First-principles data

According to HISS, hexagonal RhScGe (P6̄2m, hexagonal) (under uniaxial strain of -0.8% in the [112̄0] direction) has a calculated band gap of 0.00 eV.
According to SCAN, hexagonal PdS (P6₃/mmc, hexagonal) (remark: doubtful) has an average v_F of 3.691 10⁵ m/s.
At the DFT-HSE06 level, orthorhombic ZnS (Cmcm, orthorhombic) shows a calculated band gap of 1.25 eV. Experimentally, ZnS (zincblende, F-43m) has a band gap of 3.68 eV (300 K).
At the DFT-HSE06 level, tetragonal Al₄Ga₃PdCa₂ (P4̄m2, tetragonal) shows a bulk elastic modulus of 69 GPa.
According to HSE06+D3(BJ), stibnite Sb₂S₃ (+1.5% (100) biaxial strain, out-of-plane dimension fixed) has a calculated band gap of 1.85 eV. When unstrained Sb2S3 (orthorhombic, Pnma) is measured, the band gap is 1.72 eV (298 K, direct).
According to vdW-DF2, Co4Rh (I4/m) (at 16 GPa) has a net magnetic moment μ of 1.48 μB/atom.
According to DFT-HSE06, orthorhombic Ca₂CdPBi (Cmc2₁, orthorhombic) (under uniaxial strain of -1.5% in the [100] direction) has a distance from Cd to its farthest first-shell neighbor of 2.852 Å and an average transverse strain of 0.418 %.
According to rev-vdW-DF2, GeIBr2 (C2/m) has a V/N of 37.8 Å³/atom.
At the PET-OMat-S (machine-learned potential) level, tetragonal NiIr₂W₃ (P4/mmm, tetragonal) shows a ΔE_f of -0.15 eV atom⁻¹.
According to PET-MAD-S 1.6 (machine-learned potential), tetragonal AlBaGeF (P4/nmm, tetragonal) has a V/N of 22.0 Å³/atom.
According to DFT-r2SCAN, tetragonal La₂BaO₂ (I4/mmm, tetragonal) (biaxially strained by +3% in the (110) plane) has a lattice strain perpendicular to the (110) planes of -0.942 %.
At the DFT-r2SCAN level, GeSn3TeSe3 (Imma) (Imma order with 50% unlike pairs) shows a ΔE_f of -0.27 eV atom⁻¹.
According to DFT-HSE06, Mo3Co4Sn2 (P-3m1) has a net magnetic moment μ of 0.85 μB/atom.
At the DFT-PBEsol level, orthorhombic Cu₃AsSe₄ (Amm2, orthorhombic) shows a V/N of 21.2 Å³/atom.
At the SevenNet-0 (machine-learned potential) level, orthorhombic Ba₄SrCdN₂Bi₂ (Cmmm, orthorhombic) shows an arithmetic mean of the Voigt and Reuss shear moduli of 18.53 GPa, a polycrystalline Young's modulus (Hill) of 48.23 GPa, an isotropic Poisson ratio (VRH) of 0.301, a v_L (polycrystal) of 3.236 km s⁻¹, a polycrystalline transverse sound velocity of 1.725 km s⁻¹ and a θ_D from elastic constants of 181.0 K.
According to r2SCAN+D3(BJ), triclinic C₁₆H₁₁ClO (P1, triclinic) has a lattice parameter a of 3.823 Å, a unit cell dimension b of 6.426 Å, a cell parameter along the c axis of 12.09 Å, a ρ of 1.472 g/cm³ and a mean nearest-neighbour distance of 1.168 Å. In the lab, it shows a = 3.865, b = 6.523, c = 12.17 Å (single crystal, 100 K, single-crystal X-ray diffraction, on the paper's own axes).